With SevenNet-l3i5 (machine-learned potential), we obtain for tetragonal YScAl2O6 in I-42m, #121 an enthalpy of formation of -3.17 eV atom⁻¹. With SevenNet-0 (machine-learned potential), we obtain for In2GaAlSe6 in P-6m2 an elastic stiffness coefficient c44 of 17.93 GPa. With DFT-PBE, we obtain for trigonal AgInOS in P3m1, #156 (at 4 GPa) a volume strain εV of -5.208 %. With GFN1-xTB (tight binding), we obtain for orthorhombic SnSi7 in Pmm2, #25 (on the lattice of GeSi7) a lowest zone-center optical phonon frequency (negative if imaginary) of 55.26 cm-1. Calculations on tetragonal RuIrO4 in P-42_1m, #113 with MACE-MPA-0 (machine-learned potential) yield a volume per atom of 11.0 Å3/atom. Calculations on trigonal InGaAlAs3 in P3m1, #156 with PET-OMat-S (machine-learned potential) yield a lowest zone-center optical phonon frequency (negative if imaginary) of 44.17 cm-1. With PET-MAD-S 1.6 (machine-learned potential), we obtain for alpha-cristobalite SiO2 in P41212 an energy relative to the C2/c phase of -8.93 meV per atom. Calculations on Fe2Co4InGe in R-3m with DFT-PBE yield a volume per atom of 12.6 Å3/atom. With DFT-HSE06, we obtain for In2AlP2As in P3m1 a calculated smallest direct gap of 1.422 eV. With PET-MAD-S 1.6 (machine-learned potential), we obtain for hexagonal KHfPBr2 in P-6m2, #187 a modulus of rigidity (Hill average) of 10.57 GPa, a Young's modulus (Voigt–Reuss–Hill average) of 29.24 GPa, an elastic stiffness coefficient c11 of 66.51 GPa, an elastic stiffness coefficient c12 of 61.09 GPa, an elastic stiffness coefficient c13 of 16.46 GPa and an elastic stiffness coefficient c33 of 66.35 GPa. Calculations on Pb3ZrTi2O9 in P4mm (+1% biaxial strain in the (001) plane) with SevenNet-l3i5 (machine-learned potential) (remark: doubtful: it relaxed to a cell whose proportions differ from the given one's by over 8%) yield a volume per atom of 14.3 Å3/atom. With DFT-PBE, we obtain for orthorhombic Hf2ZrSiO8 in Amm2, #38 (remark: doubtful: it includes the strain energy of another functional's geometry) an enthalpy of formation of -3.10 eV atom⁻¹. Calculations on MnCuP in Pnma (on the lattice of MnNiP) with DFT-PBEsol yield a magnetization M of 0.36 μB per atom. Calculations on CuZnH3 in Pm-3m (at 3 GPa) with DFT-PBEsol yield a volume per atom of 8.0 Å3/atom. Calculations on hexagonal SrHfCu10 in P6/mmm, #191 (-1.5% biaxial strain in the (10-10) plane) with DFT-PBEsol yield a calculated VBM–CBM gap of 0.00 eV. Calculations on trigonal Mg3Hg3S5Se in P3m1, #156 with PET-OMAD-S (machine-learned potential) yield an enthalpy of formation of -0.71 eV atom⁻¹. With PET-MAD-S 1.6 (machine-learned potential), we obtain for Ta3Nb2Ru5 in P4/mmm (remark: doubtful: it relaxed to a cell whose proportions differ from the given one's by over 8%) a lowest zone-center optical phonon frequency (negative if imaginary) of 44.20 cm-1. With AM05, we obtain for Co2Pd3Si10 in I4/mmm (-0.8% biaxial strain in the (001) plane) an electronic density of states near the Fermi level (within about 0.4 eV) of 0.270 states/eV per atom. With DFT-PBE, we obtain for cubic Na3SrYSe4 in P-43m, #215 a harmonic average of the effective mass of holes over crystal directions of 1.241 m_0. With DFT-r2SCAN, we obtain for a two-dimensional (2D) nanosheet of Ge2SSe an E_vac − E_CBM of 3.28 eV. With DFT (LDA), we obtain for trigonal CaMg2Sb2 in P-3m1, #164 (-1% uniaxial strain along [11-20]) a calculated VBM–CBM gap of 0.77 eV. With DFT-PBE, we obtain for hexagonal PtSi in P6_3mc, #186 an electronic density of states near the Fermi level (within about 0.2 eV) of 0.319 states/eV per atom, a modulus of rigidity (Hill average) of 8.12 GPa and a Young's modulus (Voigt–Reuss–Hill average) of 23.73 GPa. Calculations on tetragonal In3GaAs2P2 in P-4m2, #115 with MACE-MPA-0+D3(BJ) (machine-learned potential) yield an elastic stiffness coefficient c44 of 37.12 GPa, a polycrystalline Poisson's ratio ν (Hill average) of 0.326, a HV (empirical estimate) of 3.941 GPa, an aggregate compressional wave velocity VP of 4.472 km s⁻¹, a polycrystalline transverse sound velocity of 2.273 km s⁻¹ and a θD from elastic constants of 256.9 K. Calculations on orthorhombic InGaAsSb in Pmm2, #25 (+3% biaxial strain in the (001) plane) with DFT-PBEsol yield a ΔE vs. the undeformed cell of 11.22 meV per atom and a mean biaxial stress (tension positive) of 2.051 GPa. Calculations on trigonal LaYO3 in P3m1, #156 (+1% uniaxial strain along [11-20]) with DFT-PBEsol yield an average lateral strain of -0.428 %. Calculations on cubic LaGa6 in Pm-3m, #221 with rSCAN (remark: doubtful: the average over energy may be far from the value at the Fermi level itself, and can even change the other way) yield an electronic density of states near the Fermi level (within about 0.2 eV) of 1.524 states/eV per atom. Calculations on rhombohedral PdAu in R-3m, #166 (-0.5% biaxial strain in the (0001) plane) with vdW-DF-cx yield a volume per atom of 15.9 Å3/atom. Calculations on monoclinic In3GaP4 in Cm, #8 (-1% uniaxial strain along [001]) with DFT-r2SCAN yield a longest center-to-vertex distance in the In coordination polyhedron of 2.566 Å and an average lateral strain of 0.263 %. Calculations on L12 PdAu3 in Pm-3m, #221 with DFT-r2SCAN yield a volume per atom of 17.1 Å3/atom. Measurements on SrTiO3 (Pm-3m) find an electron mass of 1.8 mₑ (roughly, a density-of-states mass, at light doping, below 9 K, from the electronic specific heat, on Nb-doped single crystals). Calculations on cubic SrTiO3 in Pm-3m, #221 with r2SCAN+rVV10 yield an electron effective mass of 0.59 m_0. With r2SCAN+D3(BJ), we obtain for monoclinic WMoS4 in Cm, #8 (-3.6% biaxial strain in the (100) plane, other dimensions held) (remark: doubtful) an electron effective mass of 0.48 m_0. Calculations on KBaTiBiO6 in F-43m (at 12 GPa) with PBEsol+D3(BJ)-ATM yield a volume per atom of 12.3 Å3/atom.